- Cs2Fe3CoF10 in P-1: PBE+U largest spin moment on one atom 3.780 μB
- Fe (elemental iron) in I4/mmm, -3.6% biaxial strain in the (110) plane: PBEsol magnetic moment 0.00 μB/atom [experiment: Fe (bct, I4/mmm): saturation moment per atom 2.2 μB (40 K, 0.8 nm film on MgO(001), Au capped, polarised neutron reflection)]
- AlInO3 in R-3c: PBE formation energy -2.16 eV/atom
- Lu₂Si₂O₇ (lutetium disilicate) in P2₁/m: vdW-DF-cx (remark: doubtful: it includes the strain energy of another functional's geometry) formation energy -3.29 eV/atom
- AgPO₃ (silver(I) metaphosphate) in R3m: rev-vdW-DF2 volume 13.7 Å³/atom [experiment: AgPO3 (P21/c): volume 13.11 Å³/atom (diffraction)]
- LiSnH₃ (lithium tin hydride) in P4mm: PBEsol volume 17.9 Å³/atom
- ordered CuAl₀.₅Ga₀.₅O₂ in P3̄m1: MACE-MPA-0 (machine-learned potential) lowest optical phonon at the zone centre (negative if imaginary) 62.43 cm⁻¹
- scheelite SrWO4 in I41/a: rVV10 (remark: doubtful) electron effective mass 2.86 m_e